At the DFT-PBE level, GeHf2O6 in C2 shows a volume of 21.2 Å³ per atom.

According to PET-OMat-S (machine-learned potential), ordered Ga0.5Al0.5N in P3m1 (pressurized to 2.5 GPa) has a volume of 11.0 Å³ per atom.

According to DFT-PBEsol, NbVC2 in R-3m has a volume of 9.9 Å³ per atom.

According to DFT (LDA), ordered Cd0.5Hg0.5Se in R3m (-3% equibiaxial strain in (0001)) has a volume of 27.2 Å³ per atom.

At the DFT (LDA) level, AlIn2P2As in Imm2 shows a volume of 23.9 Å³ per atom.

At the DFT-PBEsol level, ordered Hf0.5Ti0.5 in Cm shows a volume of 19.2 Å³ per atom.

At the PET-OMat-S (machine-learned potential) level, NaAuH2O2 in Pm (at 12 GPa) (remark: doubtful: it relaxed to a cell whose proportions differ from the given one's by over 8%) shows a volume of 9.5 Å³ per atom.

At the MEAM (force field) level, body-centered cubic Nb shows a volume of 18.0 Å³ per atom. Measurements on it find a volume of 17.98 Å³/atom (diffraction).

At the PET-OMAD-S+D3(BJ) (machine-learned potential) level, Cd4Hg2SeS5 in P3m1 (+1.5% biaxial strain in the (11-20) plane) shows a volume of 25.0 Å³ per atom.

According to PET-OMat-S (machine-learned potential), BiNi2Br in P-4m2 has a volume of 22.0 Å³ per atom.

According to GFN1-xTB (tight binding), ordered Sn0.25Ge0.75 in P63mc (-3% uniaxial strain parallel to [0001]) has a volume of 25.8 Å³ per atom.

According to DFT-PBE, ZrSi3O8 in P3 (-0.8% uniaxial strain parallel to [0001]) has a volume of 19.0 Å³ per atom.

According to DFT-PBEsol, SnSi4Ge5 in R3m (+1.6% uniaxial strain along [0001]) has a volume of 22.8 Å³ per atom.

According to DFT-r2SCAN, SrCaRu2O6 in I-42m (-2.4% biaxial strain in the (001) plane) has a volume of 11.5 Å³ per atom.

At the PBE+U level, Mn2Ba3O7 in I4/mmm shows a volume of 14.3 Å³ per atom.

According to DFT-PBE, Sn2Ni2CuAg3 in P-4m2 (+1.6% uniaxial strain parallel to [100]) has a volume of 16.3 Å³ per atom.

At the DFT-PBEsol level, scheelite-type HfGeO4 (pressurized to 10 GPa) shows a volume of 9.8 Å³ per atom. In experiments on HfGeO4 (I41/a) at ambient pressure, the volume is 10.34 Å³/atom (diffraction).

According to DFT-r2SCAN, SrCu2O3 in Cmmm (-3.6% biaxial strain in the (010) plane) has a volume of 12.6 Å³ per atom.

According to BLYP, InAgAsCl in P3m1 has a volume of 31.3 Å³ per atom.

At the DFT-PBEsol level, TaNb2W3C5 in Cm (+2% biaxial strain in the (010) plane) shows a volume of 11.7 Å³ per atom.

According to DFT-PBEsol, Ga3P2Sb in P3m1 (-2% equibiaxial strain in (0001)) has a volume of 22.1 Å³ per atom.

At the DFT-PBEsol level, Pb3Ti2O7 in I4/mmm shows a volume of 13.1 Å³ per atom.

At the PET-OMat-S (machine-learned potential) level, SnRh2 in Pnma (+2% uniaxial strain parallel to [010]) shows a volume of 16.3 Å³ per atom. Experimentally, unstrained SnRh2 (Pnma) has a volume of 15.94 Å³/atom (diffraction).

According to DFT (LDA), NbPBr in P3m1 has a volume of 19.4 Å³ per atom.